Q: What does r2SCAN give for Tl2SiSe3 (P-1)?
A: The cell length a is 6.983 Å, the b is 6.987 Å and the c lattice constant is 8.787 Å.
Measurements on Tl2SiSe3 (P-1) find a = 6.875, b = 6.866, c = 8.731 Å (X-ray diffraction, on the paper's own axes).